Calculations on DyOCl (P4/nmm) with r²SCAN yield an E_form of -3.47 eV atom⁻¹. In experiments on it, the formation enthalpy is -986.2 kJ/mol (powder, average of published experimental values).
Calculations on GeSi₈ (P2₁, monoclinic) with r2SCAN+rVV10 yield a density ρ of 2.67 g/cm^3, an energy above the lowest-energy combination of other phases of 46 meV atom⁻¹ and an atomization energy per atom of 4.69 eV atom⁻¹.
With the study of a defect (r2SCAN, against HSE06's band edges), we obtain for Al-site Be in ZnAlAsS (R3m, rhombohedral) a formation energy of the dopant with the Fermi level at midgap of 0.48 eV.
With r2SCAN+rVV10, we obtain for GdI₃ (gadolinium(III) iodide) (R3̄, rhombohedral) a B0 of 12 GPa.
With r²SCAN, we obtain for the (0001) surface of LiHf3N4 (R-3m) a workfunction of 1.61 eV.
With HSE06, we obtain for LiCu₃BeSi₂SeS₆ (Cc, monoclinic) an E_form of -0.76 eV atom⁻¹.
With r²SCAN, we obtain for InMo₂O₄ (P1̄, triclinic) a volume of 14.8 Å³/atom.
Calculations on RbVF₄ (P6̄2m, hexagonal) with r2SCAN+U yield a total magnetic moment per atom of 0.00 μB/atom.
With HSE06+D3, we obtain for Hg₂SO₃F₄ (P2₁, monoclinic) a volume of 13.8 Å³/atom.
Calculations on Y₁₂MgCo₃₅B₂₄ (Cmmm, orthorhombic) with r²SCAN (remark: the magnetic order is undecided) yield a total magnetic moment per atom of 0.05 μB/atom.
Calculations on SrPbBi₂ (P4/mmm, tetragonal) with r2SCAN+rVV10 yield a density ρ of 9.37 g/cm^3, an energy above the lowest-energy combination of other phases of 38 meV atom⁻¹, an atomization energy per atom of 3.04 eV atom⁻¹ and a total DOS at the Fermi energy of 0.58 per eV per atom.
Calculations on the (1 1 1) face of TaWSi₄ (P4/mmm, tetragonal) with r²SCAN yield a γ_surf of 2.56 J/m2.
With HSEsol, we obtain for K₅AgPb₃I₁₂ (P2/m, monoclinic) an E_form of -1.09 eV atom⁻¹.
Calculations on V₃Si (trivanadium silicide) (P4₂/n, tetragonal) (without spin polarization) with r²SCAN yield a density ρ of 5.63 g/cm^3, an atomization energy per atom of 5.05 eV atom⁻¹ and a total DOS at the Fermi energy of 0.768 per eV per atom. Experimentally, V3Si (A15, Pm-3n) has a density of 5.67 g/cm³ (fast-neutron irradiated, hydrostatic weighing).
Calculations on Mg₈Hg₄Ti₈O₁₁ (R3̄m, rhombohedral) with r²SCAN (remark: the magnetic order is undecided) yield a highest magnetic moment on any atom of 0.45 μ_B, a Js of 0.04 T, an absolute spin polarisation at the Fermi level of 21 % and an energy by which FM order is favored over the best competing order of 0.0 meV per magnetic atom.
Calculations on a neutral O vacancy in orthorhombic zinc tantalate (O-rich) with r²SCAN yield an energy of formation of 5.63 eV.
Calculations on Na₃Sr₂LuW₄Re₂O₂₄ (I4̄, tetragonal) (ion: Mn2+) with a hybrid's calculation of manganese's light (HSE06 ΔSCF on r2SCAN+U's structure, scaled to measurement) yield a luminescence energy of divalent manganese of 2.17 eV.
Calculations on the (1 0 0) face of ordered Sn₀.₂Ge₀.₈ (I4₁/a, tetragonal) with r2SCAN+rVV10 yield a γ_surf of 1.20 J/m2.
Calculations on Mn7Fe5Ge6 (Amm2) with r²SCAN yield a volume of 13.3 Å³/atom.
With r2SCAN+U, we obtain for Sr₄HfV₃O₁₂ (Im3̄m, cubic) a modulus of rigidity (G) of 113 GPa and a Young's modulus (Y) of 283 GPa.
With r²SCAN, we obtain for Na₂LiPd₂ (I4/mmm, tetragonal) a total magnetic moment per atom of 0.00 μB/atom.
Calculations on cubic perovskite YRh₃B with PBEsol yield a modulus of rigidity (G) of 95 GPa and a Young's modulus (Y) of 248 GPa.
With r²SCAN, we obtain for Ca₂MoTc₂O₁₂ (C2/c, monoclinic) a volume of 14.2 Å³/atom.
With r2SCAN+rVV10, we obtain for the (4 1 1) face of Pd₃Pb₃Bi₄ (I4̄3d, cubic) (remark: perhaps lowered by a distortion) a γ_surf of 0.61 J/m2.